Calculated properties

LaTiNO₂ (I2₁2₁2₁) was studied in DFT (PBEsol), where its enthalpy of formation equals -2.81 eV per atom.
Within HSE06 hybrid DFT, Mo₄Al₃ (I4/mmm) (remark: doubtful: it includes the strain energy of another functional's geometry) is found to have an enthalpy of formation of -0.23 eV per atom.
ordered BaSe₀.₂S₀.₆Te₀.₂ (Cm) was studied in r2SCAN+D4 (remark: doubtful: it includes the strain energy of another functional's geometry), where its enthalpy of formation equals -2.36 eV per atom.
YLa (P6̄m2) was studied in HSE06 hybrid DFT (remark: doubtful: it includes the strain energy of another functional's geometry), where its enthalpy of formation equals 0.05 eV per atom.
Within DFT (PBEsol), Cd₆S₃SeTe₂ (P3m1) is found to have an enthalpy of formation of -0.51 eV per atom.
Within r2SCAN+D3(BJ), ordered NaMg₀.₅Zn₀.₅Sb₀.₂₅As₀.₇₅ (Fmm2) (remark: doubtful: it includes the strain energy of another functional's geometry) is found to have an enthalpy of formation of -0.51 eV per atom.
Within rev-vdW-DF2, La₂Pd₂SiAs (P6̄m2) is found to have an enthalpy of formation of -1.06 eV per atom.
ordered Mg₀.₅Cd₀.₅Pd (Fm3̄m) was studied in r2SCAN+D3(BJ)-ATM, where its enthalpy of formation equals -0.59 eV per atom.
Within DFT (PBEsol), LiBiTi2O6 (P4mm) is found to have an enthalpy of formation of -2.51 eV per atom.
MoPt₂Ni (P4/mmm) was studied in OFR2, where its enthalpy of formation equals -0.24 eV per atom.
InAl4As4Bi (R3m) was studied in optB86b-vdW (remark: doubtful: it includes the strain energy of another functional's geometry), where its enthalpy of formation equals -0.27 eV per atom.
ordered Ga₀.₅Al₀.₅P (Pmm2) was studied in DFT-LDA, where its enthalpy of formation equals -0.50 eV per atom.
Au2In2PbSb (R3m) was studied in DFT (PBEsol), where its enthalpy of formation equals -0.12 eV per atom.
Within HSE06 hybrid DFT, ordered AgAlS₀.₅TeSe₀.₅ (C2) is found to have an enthalpy of formation of -0.64 eV per atom.
In experiments on Cu3AsS4 (Pmn21), the formation enthalpy is -172.2 kJ/mol, or -0.2231 eV/atom (powder, 298 K, EMF). Within PET-OMAD-S (machine-learned potential), luzonite Cu₃AsS₄ is found to have an enthalpy of formation of -0.24 eV per atom.
Pt₂Ni₃ (R3̄m) was studied in optB88-vdW (remark: doubtful: it includes the strain energy of another functional's geometry), where its enthalpy of formation equals 0.01 eV per atom.
Within vdW-DF-cx, CdSnAsSb (I2₁2₁2₁) (remark: doubtful: it includes the strain energy of another functional's geometry) is found to have an enthalpy of formation of 0.00 eV per atom.
Within r2SCAN meta-GGA, Al₆P₃As₂Sb (Pmm2) is found to have an enthalpy of formation of -0.59 eV per atom.
SiBiSe3 (P-31m) was studied in rVV10, where its enthalpy of formation equals -0.39 eV per atom.
rubidium ozonide (RbO₃) (P2₁) was studied in optB86b-vdW (remark: doubtful: it includes the strain energy of another functional's geometry), where its enthalpy of formation equals -0.77 eV per atom.
LaCuGa2Al (I-4m2) was studied in BEEF-vdW, where its enthalpy of formation equals -0.51 eV per atom.
Within HSE06 hybrid DFT, MgCaScIn (F4̄3m) is found to have an enthalpy of formation of -0.28 eV per atom.
CaAlBiO (P6₃mc) was studied in r2SCAN meta-GGA, where its enthalpy of formation equals -1.67 eV per atom.
Within RPA@r2SCAN, AlRhPdZn (F-43m) is found to have an enthalpy of formation of -0.79 eV per atom.